Simulation summary

| formula | symmetry | case | functional | remark | result | experiment |
|---|---|---|---|---|---|---|
| ordered Ge0.4375Si0.5625 (010) | P1 | - | r2SCAN | - | surface energy σ 1.39 J m⁻² | - |
| CaYO4B | Pnma | - | r2SCAN | - | bulk modulus B 102 GPa | - |
| Lu2Ba3O5Cl2 | I4/mmm | - | r2SCAN | - | formation enthalpy -3.35 eV atom⁻¹ | - |
| Ga4CoK | Pmma | - | r2SCAN+rVV10 | - | rigidity modulus 27 GPa; elastic modulus (E) 66 GPa | - |
| H4Si3O4 | P21 | - | r2SCAN+D4 | - | E_exf 7.6 meV/Å² | - |
| Re3InN6 | P6322 | - | r2SCAN | - | volume 11.8 A^3/atom | - |
| ScPa2KP4 | R-3m | - | r2SCAN | - | density 5.82 g/cm3; decomposition energy (negative if stable) 42 meV/atom; cohesive energy E_c 5.18 eV atom⁻¹; density of states at the Fermi energy 0.50 per eV per atom | - |
| V4Au2C2N | P-3m1 | - | r2SCAN | the magnetic order is undecided | net spin moment 0.00 μB/atom | - |
| Hf2CaN2 | P3m1 | - | r2SCAN | - | volume 15.2 A^3/atom | - |
| NiPd5Pt2 | P4/mmm | - | r2SCAN | - | largest site-resolved magnetic moment 1.11 Bohr magnetons; net magnetization 0.37 T; magnitude of the spin polarisation of the Fermi-level density of states 62 %; lowest energy among non-FM spin configurations, referenced to FM 31 meV per magnetic atom | - |
| β-HfNBr | R-3m | - | G0W0@r2SCAN | - | computed G₀W₀ gap 3.15 eV | - |
| ordered Sc1.5Al0.5N | P63/mmc | - | r2SCAN, harmonic | - | r2SCAN wavenumber of the lowest Γ-point optical phonon (negative when imaginary) 67 1/cm; r2SCAN frequency of the highest-lying Γ phonon before the LO-TO correction 566 1/cm; lowest wavenumber of the cell-doubling phonons calculated with r2SCAN (negative if imaginary) 42 1/cm; frequency of the leading phonon instability in r²SCAN (negative, 0 if no mode is unstable) 0 1/cm; r²SCAN maximum phonon frequency ω_max 580 1/cm; mode-averaged phonon frequency ω_avg from the r2SCAN meta-GGA 323 1/cm | - |
| Ti2W2AlC3 | R-3m | neutral Al vacancy | r2SCAN | - | change in net magnetic moment per vacancy 0.00 Bohr magnetons | - |
| SnIr2TaZrSb | P-4m2 | - | a fit to the RPA's screening (on r2SCAN's bands) | - | screening parameter 1.41 Å⁻¹ | - |
| ordered BeSn0.5Si0.5As2 (010) | Pc | - | r2SCAN | - | surface energy σ 0.72 J m⁻² | - |
| ZnPt2 (20-3) | P2/m | - | r2SCAN | - | work function Φ 5.24 eV | - |
| GaAlSiS4 | I-4 | - | HSE06 | - | computed min. direct gap 3.02 eV; computed band gap with SOC 2.98 eV | - |
| Cu2PdPtO4 | Pnnm | - | r2SCAN | - | largest site-resolved magnetic moment 0.58 Bohr magnetons; net magnetization 0.00 T; lowest energy among non-FM spin configurations, referenced to FM -41 meV per magnetic atom | - |
| La11AgAl6B60 | P4/mmm | - | PBEsol | - | formation enthalpy -0.52 eV atom⁻¹ | - |
| copper(II) niobate | P21/c | - | r2SCAN+U+rVV10 | - | net spin moment 0.00 μB/atom | - |
| Ta2Cr2S7 (0001) | P3 | - | r2SCAN | - | E_ad (intact CH4, r2SCAN) -0.35 eV | - |
| NiV | Pmm2 | - | r2SCAN | the magnetic order is undecided | largest site-resolved magnetic moment 0.81 Bohr magnetons; net magnetization 0.30 T; magnitude of the spin polarisation of the Fermi-level density of states 0.00 % | - |
| orthorhombic perovskite strontium hafnium oxide | Pnma | - | HSE06 | - | computed band-gap energy 5.86 eV | SrHfO3 (Pnma): band gap 6.1 eV (film, spectroscopic ellipsometry) |
| LiGd2SiB3O10 | Pc | - | an estimate of Ce³⁺'s light (r2SCAN+U ΔSCF and a learned potential's force constants, scaled to measurement) | - | estimated Ce³⁺ 5d–4f photoluminescence (PL) energy 3.22 eV | - |
| AlKSe2 (110) | I4/mcm | - | r2SCAN | - | surface energy σ 0.20 J m⁻² | - |
| CoVB3 | Cmcm | - | PBEsol | - | rigidity modulus 220 GPa; elastic modulus (E) 533 GPa | - |
| Ba4HgFe3S8O32 | P-3 | - | r2SCAN+U | the magnetic order is undecided | net spin moment 0.08 μB/atom | - |
| Al2GaSe3 | P-3 | - | r2SCAN+D4 | - | formation enthalpy -0.78 eV atom⁻¹ | - |
| RuSbAs | Pmn21 | - | r2SCAN+rVV10 | - | rigidity modulus 102 GPa; elastic modulus (E) 249 GPa | - |
| SrB5C2N2H3 | Cmc21 | - | HSE06 | - | formation enthalpy -0.59 eV atom⁻¹ | - |
| Al2CaC2 | P-3m1 | - | r2SCAN | - | bulk modulus B 132 GPa | - |
| Nb2PS2 | P63/mmc | - | r2SCAN+rVV10 | - | bulk modulus B 74 GPa | - |